Relaxed structures from a DFT study of interstitial C in ZrSiO4 (I41/amd)

They can include metastable forms and reference structures, such as a clean host or a free molecule. Learned potentials proposed many of the starting structures, and made any amorphous part.

A periodic cell (CO168Si42Zr42, charge -2), relaxed in r2SCAN with forces of up to 0.10 eV/Å left:
253
Lattice="-13.2452 0 5.988 -6.6226 -13.2452 0 3.3113 3.3113 14.9701" pbc="T T T"
O -4.529 -8.277 0.333
Si -3.321 -4.968 0.749
O -7.618 -12.939 0.82
O -6.703 -10.293 1.264
O -10.022 -12.792 1.798
O -3.311 -6.192 1.819
O -3.352 -3.768 1.843
Si -6.628 -4.97 2.242
Zr -3.289 -1.652 2.216
Si -6.521 -11.514 2.337
O -5.404 -8.266 2.695
O -7.859 -8.229 2.688
O -5.393 -1.661 2.662
O -1.227 -1.68 2.697
O -12.033 -11.577 3.318
O -7.847 -4.968 3.315
O -5.412 -4.972 3.321
O -7.803 -11.569 3.367
O -5.357 -11.33 3.464
Zr -9.915 -11.592 3.727
Zr -9.941 -4.968 3.736
Zr -3.318 -4.958 3.74
Si -6.607 -1.654 3.738
Si -6.635 -8.256 3.751
O -9.907 -2.883 4.145
O -9.932 -9.497 4.173
O -9.946 -7.057 4.17
O -3.315 -7.047 4.177
O -3.317 -2.875 4.17
O -3.305 -0.428 4.157
O -13.252 -9.493 4.813
O -13.249 -7.057 4.82
O -6.622 -7.035 4.825
O -6.612 -2.873 4.811
O -6.604 -0.435 4.81
O 0.046 -0.429 4.802
O -6.67 -9.452 4.854
Zr -13.243 -11.587 5.228
Si -9.942 -8.276 5.241
Zr -6.625 -4.956 5.239
Si -9.925 -1.672 5.234
Si -3.31 -1.647 5.229
Zr -6.616 -11.569 5.262
Zr -13.25 -4.953 5.254
O -17.703 -11.464 5.612
O -15.301 -11.608 5.688
O -11.151 -11.587 5.658
O -8.712 -11.591 5.676
O -11.145 -4.974 5.659
O -8.711 -4.97 5.663
O -4.536 -4.964 5.669
O -2.096 -4.968 5.67
O -15.34 -8.274 6.312
O -11.161 -8.282 6.314
O -8.727 -8.261 6.319
O -4.534 -8.278 6.317
O -11.111 -1.756 6.318
O -4.527 -1.651 6.308
O -8.688 -1.645 6.29
O -2.095 -1.639 6.308
Si -16.545 -11.574 6.736
Si -9.938 -11.589 6.734
Zr -13.254 -8.274 6.736
Zr -6.632 -8.265 6.741
Si -9.931 -4.97 6.735
Si -3.317 -4.967 6.741
Zr -13.273 -1.587 6.716
Zr -6.627 -1.647 6.735
O -13.247 -3.776 7.14
C -19.441 -12.854 7.25
O -13.235 -10.364 7.162
O -6.629 -10.365 7.172
O -13.248 -6.205 7.18
O -6.623 -6.179 7.166
O -6.621 -3.741 7.163
O -6.601 0.438 7.163
O -0.003 0.432 7.166
O -16.533 -10.36 7.822
O -9.935 -10.37 7.809
O -9.943 -6.191 7.806
O -3.32 -6.187 7.814
O -9.899 -3.766 7.82
O -3.313 -3.746 7.809
O -3.318 0.438 7.811
O -9.956 0.452 7.815
Si -13.236 -11.585 8.228
Zr -16.564 -8.278 8.244
Zr -9.944 -8.275 8.233
Zr -3.315 -8.282 8.249
Si -13.247 -4.962 8.23
Si -6.623 -4.959 8.236
Zr -9.968 -1.661 8.214
Zr -3.317 -1.658 8.228
Si -0.001 1.653 8.235
O -14.47 -8.276 8.659
O -12.029 -8.28 8.664
O -7.852 -8.276 8.651
O -5.411 -8.284 8.661
O -11.974 -1.834 8.73
O -5.405 -1.657 8.659
O -1.226 -1.66 8.651
O -7.848 -1.646 8.65
O -14.45 -11.586 9.306
O -12.018 -11.583 9.304
O -14.468 -4.963 9.309
O -12.032 -4.968 9.314
O -7.842 -4.968 9.306
O -5.402 -4.96 9.306
O -1.223 1.646 9.303
O 1.223 1.653 9.296
Si -13.253 -8.274 9.731
Si -6.636 -8.283 9.73
Zr -9.937 -4.958 9.728
Zr -3.318 -4.982 9.744
Si -13.229 -1.666 9.725
Si -6.633 -1.652 9.723
Si -0.005 -1.662 9.722
Zr -3.309 1.655 9.731
Zr -16.543 -11.58 9.75
O -16.52 -9.486 10.175
O -9.942 -9.498 10.151
O -9.941 -7.057 10.152
O -3.319 -7.074 10.153
O -9.893 -2.883 10.169
O -3.315 -2.882 10.154
O -9.948 -0.429 10.159
O -3.312 -0.441 10.152
O -13.252 -9.494 10.803
O -6.658 -9.514 10.783
O -13.257 -7.056 10.804
O -6.646 -7.053 10.786
O -13.282 -2.868 10.836
O -6.629 -2.869 10.799
O -6.623 -0.431 10.795
O -0.002 -0.438 10.785
Zr -13.235 -11.586 11.219
Si -16.554 -8.265 11.239
Si -9.941 -8.277 11.225
Si -3.323 -8.298 11.245
Zr -13.254 -4.958 11.227
Zr -6.635 -4.964 11.225
Si -9.93 -1.654 11.223
Si -3.315 -1.662 11.224
Zr 0.004 1.659 11.226
O -8.731 -4.962 11.643
O -4.53 1.65 11.645
O -2.098 1.662 11.646
O -17.765 -11.603 11.697
O -15.32 -11.592 11.66
O -11.167 -4.962 11.654
O -4.537 -4.987 11.659
O -2.102 -4.988 11.657
O -4.593 -8.323 12.229
O -15.337 -8.263 12.313
O -11.169 -8.277 12.288
O -8.73 -8.281 12.298
O -11.147 -1.667 12.302
O -4.536 -1.656 12.292
O -2.095 -1.662 12.294
O -8.712 -1.639 12.301
Zr -13.248 -8.272 12.728
Zr -6.618 -8.254 12.724
Si -9.944 -4.969 12.721
Si -3.319 -5.005 12.744
Zr -13.245 -1.654 12.713
Zr -6.622 -1.651 12.718
Zr -0.003 -1.66 12.715
Si -9.912 1.649 12.738
Si -3.314 1.65 12.723
O -13.235 -10.367 13.143
O -6.694 -6.137 13.101
O -6.611 0.439 13.14
O -0.057 0.425 13.103
O -6.6 -10.379 13.166
O -13.253 -6.183 13.151
O -13.253 -3.745 13.158
O -6.631 -3.725 13.151
O -16.536 -10.37 13.799
O -9.955 -10.373 13.79
O -9.951 -6.187 13.794
O -3.314 -6.195 13.834
O -9.933 -3.75 13.793
O -3.319 -3.747 13.779
O -9.909 0.429 13.806
O -3.318 0.427 13.788
Zr -9.942 -8.284 14.216
Si -13.253 -4.966 14.225
Si -6.641 -4.956 14.214
Zr -9.933 -1.664 14.223
Zr -3.313 -1.667 14.218
Si -0.031 1.619 14.208
Si -6.612 1.657 14.213
Zr -3.325 -8.394 14.38
O -5.527 -8.018 14.541
O -14.467 -8.276 14.648
O -12.036 -8.274 14.642
O -12.029 -1.665 14.64
O -7.843 -1.655 14.643
O -5.405 -1.654 14.64
O -1.228 -1.653 14.645
O -7.901 -8.28 14.662
O -14.474 -4.971 15.296
O -12.032 -4.966 15.294
O -7.857 -4.97 15.291
O -5.426 -4.95 15.289
O 1.143 1.444 15.288
O -7.834 1.654 15.274
O -5.399 1.651 15.289
O -1.263 1.658 15.266
Si -13.249 -8.28 15.723
Si -6.643 -8.246 15.698
Zr -9.942 -4.975 15.719
Zr -3.325 -4.983 15.706
Si -6.622 -1.657 15.713
Zr -9.923 1.647 15.71
Zr -3.314 1.657 15.722
O -16.544 -9.509 16.133
O -9.959 -9.499 16.146
O -9.955 -7.057 16.147
O -9.936 -2.886 16.135
O -3.313 -2.873 16.136
O -9.943 -0.458 16.135
O -3.318 -0.437 16.142
O -13.243 -9.508 16.78
O -13.245 -7.053 16.784
O -6.629 -7.053 16.811
O -13.257 -2.881 16.783
O -6.628 -2.875 16.785
O -6.618 -0.437 16.781
Si -9.945 -8.279 17.219
Zr -13.251 -4.972 17.221
Zr -6.624 -4.966 17.216
Si -9.938 -1.672 17.215
Zr -6.613 1.658 17.209
O -11.155 -4.953 17.638
O -8.718 -4.966 17.641
O -11.147 1.622 17.608
O -8.702 1.591 17.581
O -4.522 1.655 17.643
O -15.33 -8.283 18.265
O -11.161 -8.279 18.294
O -11.167 -1.68 18.275
O -8.711 -1.679 18.275
Zr -13.277 -8.271 18.721
Si -9.938 -4.96 18.714
Si -9.91 1.604 18.669
O -13.213 -6.164 19.119
O -13.266 -3.742 19.14
O -6.637 2.865 19.135
O -9.925 0.376 19.713
O -9.845 2.835 19.678
Si -13.25 -4.964 20.212
O -12.042 -1.664 20.628

A periodic cell (CO168Si42Zr42, charge -1, atomic moments summing to 0.6 μB), relaxed in r2SCAN with forces of up to 0.11 eV/Å left:
253
Lattice="-13.2452 0 5.988 -6.6226 -13.2452 0 3.3113 3.3113 14.9701" pbc="T T T"
O -4.539 -8.28 0.325
Si -3.319 -4.973 0.746
O -7.546 -12.966 0.836
O -6.665 -10.329 1.18
O -9.981 -12.798 1.79
O -3.314 -6.198 1.815
O -3.349 -3.772 1.839
Si -6.627 -4.963 2.242
Zr -3.293 -1.663 2.218
Si -6.515 -11.439 2.352
O -7.852 -8.258 2.674
O -5.41 -8.281 2.685
O -5.392 -1.657 2.663
O -1.217 -1.693 2.683
O -12.03 -11.582 3.316
O -7.847 -4.964 3.311
O -5.411 -4.969 3.317
O -7.801 -11.514 3.356
O -5.347 -11.309 3.461
Zr -9.92 -11.59 3.728
Zr -9.938 -4.971 3.735
Zr -3.319 -4.962 3.739
Si -6.608 -1.653 3.737
Si -6.635 -8.259 3.751
O -9.908 -2.884 4.146
O -9.935 -9.498 4.17
O -9.941 -7.061 4.166
O -3.32 -7.051 4.171
O -3.314 -2.874 4.165
O -3.295 -0.429 4.151
O -13.254 -9.5 4.811
O -13.251 -7.062 4.815
O -6.626 -7.035 4.817
O -6.612 -2.872 4.81
O -6.609 -0.434 4.809
O 0.042 -0.424 4.786
O -6.665 -9.453 4.857
Zr -13.248 -11.592 5.232
Si -9.941 -8.279 5.24
Zr -13.249 -4.967 5.243
Zr -6.626 -4.956 5.235
Si -9.922 -1.674 5.234
Si -3.307 -1.646 5.226
Zr -6.614 -11.567 5.272
O -17.768 -11.537 5.64
O -15.337 -11.607 5.673
O -11.152 -11.59 5.656
O -8.713 -11.594 5.669
O -11.149 -4.976 5.658
O -8.713 -4.972 5.66
O -4.537 -4.963 5.665
O -2.097 -4.969 5.666
O -15.345 -8.28 6.31
O -11.162 -8.285 6.311
O -8.726 -8.265 6.319
O -4.534 -8.28 6.314
O -11.115 -1.747 6.315
O -8.691 -1.648 6.294
O -4.526 -1.647 6.303
O -2.092 -1.638 6.306
Si -16.569 -11.587 6.736
Si -9.937 -11.59 6.731
Zr -13.255 -8.283 6.732
Zr -6.633 -8.266 6.74
Si -9.932 -4.974 6.733
Si -3.317 -4.966 6.736
Zr -13.261 -1.666 6.71
Zr -6.624 -1.65 6.733
O -13.249 -3.794 7.137
O -13.242 -10.371 7.157
O -6.625 -10.368 7.173
O -13.248 -6.214 7.172
O -6.624 -6.182 7.162
O -6.624 -3.743 7.16
O -6.612 0.437 7.159
O -0.001 0.432 7.165
C -19.523 -12.915 7.377
O -16.549 -10.366 7.811
O -9.932 -10.37 7.806
O -9.943 -6.194 7.805
O -3.32 -6.185 7.81
O -9.902 -3.767 7.817
O -3.313 -3.745 7.805
O -9.962 0.446 7.821
O -3.314 0.439 7.809
Si -13.237 -11.589 8.228
Zr -16.563 -8.282 8.24
Zr -9.944 -8.277 8.232
Zr -3.317 -8.28 8.238
Si -13.248 -4.981 8.231
Si -6.625 -4.962 8.232
Zr -9.958 -1.667 8.22
Zr -3.314 -1.653 8.224
Si 0.003 1.651 8.238
O -14.471 -8.282 8.655
O -12.031 -8.286 8.661
O -7.85 -8.279 8.658
O -5.409 -8.285 8.659
O -11.976 -1.847 8.726
O -5.403 -1.656 8.655
O -1.223 -1.66 8.651
O -7.846 -1.648 8.651
O -14.451 -11.587 9.305
O -12.018 -11.587 9.301
O -14.469 -4.97 9.306
O -12.032 -4.975 9.311
O -7.842 -4.974 9.306
O -5.404 -4.962 9.301
O -1.217 1.649 9.307
O 1.226 1.65 9.301
Zr -9.93 -11.588 9.728
Si -13.253 -8.279 9.729
Si -6.63 -8.284 9.73
Zr -9.938 -4.962 9.727
Zr -3.318 -4.969 9.731
Si -13.229 -1.676 9.726
Si -6.629 -1.653 9.722
Si -0.003 -1.663 9.722
Zr -16.531 -11.583 9.754
O -3.315 -2.877 10.149
O -16.517 -9.489 10.169
O -9.943 -9.498 10.151
O -9.943 -7.058 10.152
O -3.327 -7.065 10.152
O -9.892 -2.885 10.168
O -9.948 -0.432 10.159
O -3.309 -0.436 10.151
O -13.251 -9.498 10.802
O -6.634 -9.507 10.797
O -13.257 -7.06 10.802
O -6.628 -7.059 10.794
O -13.282 -2.871 10.838
O -6.628 -2.87 10.798
O -6.621 -0.433 10.796
O 0.003 -0.44 10.786
Zr -13.232 -11.588 11.221
Si -16.555 -8.267 11.233
Si -9.947 -8.278 11.223
Si -3.317 -8.286 11.229
Zr -13.254 -4.964 11.227
Zr -6.636 -4.962 11.22
Si -9.93 -1.657 11.224
Si -3.314 -1.658 11.221
Zr 0.007 1.654 11.228
O -8.728 -4.967 11.645
O -4.54 -4.969 11.649
O -2.101 -4.974 11.648
O 2.103 1.641 11.636
O -4.527 1.653 11.645
O -2.092 1.669 11.647
O -17.763 -11.606 11.695
O -15.319 -11.593 11.661
O -11.166 -4.963 11.653
O -15.34 -8.264 12.311
O -11.169 -8.277 12.292
O -8.731 -8.281 12.296
O -4.547 -8.302 12.285
O -11.149 -1.667 12.3
O -4.533 -1.655 12.292
O -2.095 -1.663 12.292
O -8.712 -1.642 12.301
Zr -13.252 -8.275 12.724
Zr -6.643 -8.26 12.718
Si -9.943 -4.97 12.721
Si -3.321 -4.979 12.723
Zr -13.245 -1.658 12.715
Zr -6.623 -1.652 12.718
Zr -0.003 -1.665 12.714
Si -9.912 1.649 12.74
Si -3.31 1.657 12.721
O -13.235 -10.368 13.144
O -13.252 -6.186 13.149
O -6.68 -6.15 13.108
O -6.629 -3.731 13.147
O -6.61 0.438 13.142
O -0.055 0.425 13.102
O -6.593 -10.376 13.171
O -13.251 -3.747 13.157
O -16.537 -10.371 13.802
O -9.951 -10.369 13.791
O -9.948 -6.188 13.793
O -3.324 -6.191 13.797
O -9.934 -3.752 13.794
O -3.317 -3.748 13.787
O -9.909 0.429 13.809
O -3.314 0.433 13.786
Zr -9.95 -8.282 14.219
Zr -3.358 -8.315 14.237
Si -13.252 -4.969 14.223
Si -6.638 -4.959 14.211
Zr -9.933 -1.664 14.222
Zr -3.313 -1.654 14.215
Si -0.027 1.616 14.208
Si -6.613 1.657 14.214
O -5.506 -8.06 14.548
O -14.472 -8.277 14.649
O -12.038 -8.277 14.644
O -7.888 -8.281 14.649
O -12.027 -1.665 14.639
O -7.842 -1.658 14.642
O -5.402 -1.656 14.639
O -1.227 -1.657 14.641
O -14.473 -4.973 15.294
O -12.032 -4.971 15.294
O -7.852 -4.969 15.291
O -5.418 -4.96 15.283
O 1.155 1.444 15.284
O -7.834 1.654 15.277
O -5.398 1.653 15.29
O -1.255 1.66 15.27
Si -13.253 -8.281 15.722
Si -6.643 -8.25 15.699
Zr -9.941 -4.974 15.718
Zr -3.324 -4.958 15.705
Si -6.621 -1.659 15.712
Zr -9.921 1.646 15.712
Zr -3.312 1.66 15.721
O -16.552 -9.504 16.14
O -9.953 -9.497 16.144
O -9.95 -7.058 16.145
O -9.937 -2.886 16.137
O -3.314 -2.87 16.138
O -9.942 -0.452 16.138
O -3.316 -0.434 16.138
O -13.251 -9.503 16.788
O -13.25 -7.059 16.79
O -6.633 -7.052 16.801
O -13.253 -2.883 16.783
O -6.623 -2.879 16.783
O -6.62 -0.439 16.78
Si -9.941 -8.279 17.218
Zr -13.251 -4.974 17.218
Zr -6.628 -4.965 17.216
Si -9.938 -1.669 17.214
Zr -6.61 1.652 17.207
O -11.159 -4.963 17.638
O -8.72 -4.969 17.639
O -8.699 1.605 17.588
O -4.521 1.657 17.64
O -15.34 -8.264 18.278
O -11.16 -8.28 18.292
O -11.162 -1.673 18.278
O -8.712 -1.676 18.277
Zr -13.262 -8.283 18.721
Si -9.94 -4.968 18.711
Si -9.903 1.627 18.678
O -13.239 -6.183 19.13
O -13.262 -3.752 19.135
O -6.636 2.862 19.134
O -9.915 0.398 19.728
O -9.828 2.865 19.698
Si -13.254 -4.97 20.21
O -12.039 -1.666 20.625

A periodic cell (CO168Si42Zr42, charge +1, atomic moments summing to 0.6 μB), relaxed in r2SCAN with forces of up to 0.13 eV/Å left:
253
Lattice="-13.2452 0 5.988 -6.6226 -13.2452 0 3.3113 3.3113 14.9701" pbc="T T T"
O -4.543 -8.293 0.329
Si -3.299 -4.964 0.745
O -0.086 0.097 0.845
O -6.676 -10.477 1.176
O -9.953 -12.796 1.837
O -3.311 -6.18 1.821
O -3.28 -3.736 1.817
C -0.62 0.225 2.046
Si -6.616 -4.969 2.24
Zr -3.366 -1.628 2.227
Si -6.785 -11.36 2.522
O -1.082 -1.019 2.612
O -7.843 -8.298 2.708
O -5.414 -8.288 2.677
O -5.389 -1.653 2.659
O -12.051 -11.579 3.324
O -7.835 -4.957 3.311
O -5.391 -4.939 3.308
O -5.447 -11.393 3.423
O -7.925 -11.089 3.614
Zr -9.923 -4.966 3.723
Zr -3.312 -4.96 3.738
Si -6.618 -1.643 3.73
Zr -9.987 -11.54 3.808
Si -6.615 -8.238 3.775
O -9.879 -2.882 4.127
O -3.201 -2.818 4.116
O -10.033 -9.466 4.197
O -9.934 -7.041 4.177
O -3.326 -7.044 4.167
O -3.306 -0.403 4.162
O -13.261 -9.525 4.816
O -13.254 -7.107 4.803
O -6.623 -6.992 4.808
O -6.607 -2.859 4.799
O -6.61 -0.428 4.801
O 0.123 -0.332 4.845
O -6.546 -9.39 4.925
Zr -13.285 -11.601 5.245
Zr -13.246 -5.075 5.198
Zr -6.623 -4.936 5.239
Si -9.855 -1.665 5.194
Si -3.272 -1.625 5.231
Si -9.959 -8.249 5.263
Zr -6.638 -11.481 5.369
O -17.819 -11.616 5.658
O -15.374 -11.604 5.674
O -11.19 -11.581 5.689
O -11.166 -4.955 5.661
O -8.717 -4.954 5.657
O -4.521 -4.923 5.651
O -2.09 -4.944 5.651
O -8.75 -11.629 5.756
O -11.086 -1.718 6.246
O -15.349 -8.284 6.313
O -11.172 -8.25 6.34
O -8.725 -8.269 6.32
O -4.52 -8.24 6.335
O -4.505 -1.669 6.286
O -8.669 -1.637 6.299
O -2.068 -1.599 6.315
Zr -13.123 -1.891 6.484
Si -16.605 -11.593 6.739
Zr -13.257 -8.316 6.748
Si -9.936 -4.964 6.728
Si -3.305 -4.948 6.732
Zr -6.585 -1.648 6.732
Si -9.985 -11.595 6.785
Zr -6.619 -8.222 6.769
O -13.273 -10.383 7.169
O -6.645 -10.336 7.22
O -13.241 -6.228 7.152
O -6.615 -6.151 7.162
O -13.301 -3.804 7.161
O -6.619 -3.724 7.164
O -6.633 0.43 7.166
O -0.011 0.46 7.203
O -16.588 -10.372 7.811
O -9.976 -10.366 7.841
O -9.936 -6.178 7.808
O -3.309 -6.169 7.801
O -9.926 -3.741 7.798
O -3.301 -3.731 7.804
O -10.007 0.434 7.814
O -3.381 0.435 7.855
Si -13.271 -11.599 8.244
Zr -16.561 -8.278 8.236
Zr -3.311 -8.268 8.228
Si -13.25 -5.025 8.234
Si -6.615 -4.94 8.242
Zr -9.896 -1.656 8.224
Zr -3.299 -1.652 8.247
Si -6.643 -11.573 8.276
Zr -9.94 -8.275 8.251
O -11.998 -1.71 8.592
O -14.474 -8.276 8.663
O -12.035 -8.283 8.667
O -7.848 -8.256 8.673
O -5.406 -8.263 8.671
O -5.391 -1.658 8.654
O -7.829 -1.647 8.659
O -1.212 -1.65 8.659
O -14.497 -11.597 9.305
O -12.054 -11.585 9.319
O -14.467 -5.001 9.3
O -12.028 -4.966 9.293
O -7.837 -4.954 9.308
O -5.397 -4.952 9.312
O -1.24 1.658 9.336
O 1.211 1.667 9.316
Zr -16.592 -11.57 9.747
Si -13.254 -8.271 9.737
Si -6.627 -8.274 9.744
Zr -9.923 -4.963 9.724
Zr -3.307 -4.967 9.728
Si -6.607 -1.655 9.732
Si 0.007 -1.656 9.732
Si -13.109 -1.512 9.737
Zr -3.331 1.658 9.757
O -3.315 -7.063 10.141
O -9.916 -2.868 10.141
O -16.552 -9.48 10.163
O -9.937 -9.494 10.168
O -9.94 -7.052 10.161
O -3.303 -2.88 10.157
O -9.964 -0.431 10.151
O -3.303 -0.44 10.173
O -13.338 -2.79 10.696
O -13.256 -9.487 10.809
O -6.628 -9.498 10.813
O -6.623 -7.057 10.818
O -13.247 -7.04 10.8
O -6.613 -2.875 10.803
O -6.611 -0.436 10.8
O 0.002 -0.441 10.806
Zr -13.253 -11.586 11.224
Si -16.558 -8.259 11.234
Si -9.935 -8.273 11.234
Si -3.316 -8.288 11.205
Zr -6.616 -4.969 11.238
Zr -13.247 -4.943 11.206
Si -9.929 -1.654 11.221
Si -3.305 -1.666 11.235
Zr -0.003 1.651 11.235
O -15.339 -11.592 11.646
O -8.714 -4.974 11.646
O -11.157 -4.944 11.636
O -17.776 -11.565 11.683
O -4.526 -4.984 11.659
O -2.092 -4.986 11.654
O -4.532 1.655 11.656
O -2.089 1.656 11.667
O -15.332 -8.262 12.297
O -11.155 -8.271 12.304
O -8.716 -8.28 12.308
O -4.531 -8.285 12.288
O -11.156 -1.681 12.286
O -4.524 -1.671 12.306
O -2.087 -1.674 12.309
O -8.711 -1.648 12.292
Si -16.546 -11.586 12.728
Zr -13.246 -8.264 12.723
Zr -6.632 -8.284 12.731
Si -9.938 -4.967 12.712
Si -3.309 -4.99 12.733
Zr -6.616 -1.66 12.72
Zr 0 -1.669 12.718
Zr -13.237 -1.616 12.733
Si -3.312 1.65 12.728
O -13.234 -10.364 13.134
O -13.248 -6.159 13.127
O -13.249 -3.72 13.108
O -6.611 0.434 13.133
O 0.011 0.42 13.149
O -6.579 -10.386 13.161
O -6.615 -6.194 13.161
O -6.614 -3.756 13.152
O -16.542 -10.366 13.796
O -9.936 -10.376 13.802
O -9.941 -6.188 13.785
O -3.312 -6.211 13.815
O -9.929 -3.751 13.784
O -3.307 -3.775 13.813
O -9.93 0.431 13.79
O -3.308 0.428 13.797
Zr -9.938 -8.279 14.222
Zr -3.33 -8.314 14.162
Si -6.617 -4.972 14.23
Si -13.248 -4.938 14.198
Zr -9.928 -1.671 14.212
Zr -3.305 -1.674 14.219
Si 0.033 1.632 14.227
Si -6.611 1.658 14.196
O -14.466 -8.265 14.635
O -12.027 -8.271 14.64
O -5.406 -8.298 14.647
O -12.025 -1.654 14.638
O -7.836 -1.67 14.634
O -5.395 -1.665 14.638
O -1.211 -1.651 14.649
O -7.844 -8.275 14.653
O -7.841 -4.97 15.297
O -5.4 -4.979 15.311
O -14.464 -4.945 15.278
O -12.03 -4.947 15.273
O 1.249 1.571 15.309
O -7.83 1.654 15.258
O -5.394 1.654 15.276
O -1.201 1.665 15.294
Si -13.249 -8.273 15.709
Si -6.626 -8.268 15.727
Zr -9.94 -4.977 15.7
Zr -3.32 -4.986 15.734
Si -6.617 -1.669 15.705
Zr -9.93 1.637 15.674
Zr -3.314 1.646 15.695
O -16.556 -9.513 16.134
O -9.934 -9.509 16.145
O -9.948 -7.067 16.137
O -9.934 -2.898 16.119
O -3.308 -2.889 16.149
O -9.93 -0.465 16.123
O -3.301 -0.444 16.131
O -13.253 -9.499 16.772
O -13.25 -7.056 16.783
O -6.623 -7.052 16.804
O -13.246 -2.879 16.788
O -6.608 -2.884 16.784
O -6.616 -0.447 16.771
Si -9.951 -8.284 17.212
Zr -13.252 -4.969 17.204
Zr -6.635 -4.967 17.23
Si -9.929 -1.686 17.194
Zr -6.605 1.65 17.17
O -8.685 1.575 17.545
O -11.166 -4.994 17.63
O -8.727 -4.981 17.628
O -11.148 1.588 17.579
O -4.511 1.655 17.616
O -15.343 -8.272 18.267
O -11.173 -8.285 18.284
O -11.146 -1.706 18.273
O -8.707 -1.714 18.265
Si -9.904 1.589 18.592
Zr -13.259 -8.282 18.7
Si -9.945 -5.012 18.695
O -13.258 -6.199 19.14
O -13.254 -3.758 19.136
O -6.598 2.868 19.104
O -9.861 2.806 19.626
O -9.889 0.344 19.66
Si -13.258 -4.978 20.209
O -12.014 -1.674 20.624
